Simulation summary

HSE06@PBE gives LiNbO3 (Pna21) a calculated direct band gap of 5.171 eV. Experimentally, LiNbO3 (R3c) has a smallest direct gap of 4.12 eV (optical absorption).
LDA predicts that ReO3-type tungstia ((110) in-plane biaxial strain of -3%) has a strain energy of 38.11 meV atom⁻¹ and a half-trace of the in-plane stress tensor (compression negative) of -15.96 GPa.
SCAN gives SbAgSn₂In₂ (P-6m2, No. 187) (remark: doubtful: the k-mesh, or the interpolation on it, may be too coarse) a DOS within ~0.2 eV of E_F of 0.360 states/eV per atom.
PBE gives AlB2-type yttrium disilicide a DOS within ~0.2 eV of E_F of 0.572 states/eV per atom and an average Fermi velocity of 7.170 10⁵ m/s.
HSE06 gives ScInAl₂O₆ (Cm, No. 8) a calculated bandgap of 5.19 eV.
MACE-MPA-0 (machine-learned potential) gives platinous sulfide (PtS) (P4₂/mmc, No. 131) a lowest zone-center optical phonon frequency (negative if imaginary) of 89.86 cm^-1.
PBE predicts that ScGaO3 (R3c) (at 7.5 GPa) has an a-axis length of 5.162 Å, a length of lattice vector c of 13.66 Å, a density of 5.142 g/cm³, a mean nearest-neighbour distance of 1.955 Å, a shortest bond length from Sc to its first coordination sphere of 2.047 Å and a longest Sc–X distance (X = first-shell neighbor) of 2.169 Å.
GFN1-xTB (tight binding) gives CoNi₄Si₁₀ (Immm, No. 71) (uniaxial strain ε = +2% along [001]) a strain energy of -0.290 meV atom⁻¹ and a uniaxial stress (tension positive) of -0.898 GPa.
PBEsol+D3(BJ) gives ordered In₀.₅Ga₀.₅S (P-6m2, No. 187) (remark: doubtful: it includes the strain energy of another functional's geometry) an E_form of -0.64 eV per atom.
r2SCAN+D3(BJ) gives ordered BiSeI₀.₅Cl₀.₅ (Pmn2₁, No. 31) (fixed Bi₂S₂ICl cell) (remark: doubtful) a m_h* (harmonic average over directions) of 0.942 m_e.
GFN1-xTB (tight binding) gives ordered Hf₀.₂Ti₀.₈N (Immm, No. 71) (under +2.4% shear between [010] and [001]) a strain energy of 1.681 meV atom⁻¹ and a shear component of the stress tensor of 2.390 GPa.
PBE gives simple cubic elemental antimony (under an applied pressure of 1 GPa) a total density of states (TDOS) at E_F of 0.482 states/eV per atom and an average Fermi velocity of 16.04 10⁵ m/s.
PBE+U predicts that K2GdCdSb2 (Pmc21) has an average volume per atom of 32.2 Å^3/atom.
PBEsol predicts that YGe₂NbO₈ (I-4, No. 82) (remark: doubtful) has a m_h* (harmonic average over directions) of 1.569 m_e.
B3LYP gives Al₃NP₂ (P3m1, No. 156) ((0001) in-plane biaxial strain of -1.5%) a calculated bandgap of 1.34 eV.
PBEsol predicts that Mo₂Co₂NiSi₄ (P3m1, No. 156) ((0001) in-plane biaxial strain of -3%) has an a-axis length of 3.634 Å, a length of lattice vector c of 10.24 Å, a density of 6.818 g/cm³, a mean nearest-neighbour distance of 2.286 Å, a shortest bond length from Si to its first coordination sphere of 2.239 Å and a longest Si–X distance (X = first-shell neighbor) of 2.825 Å.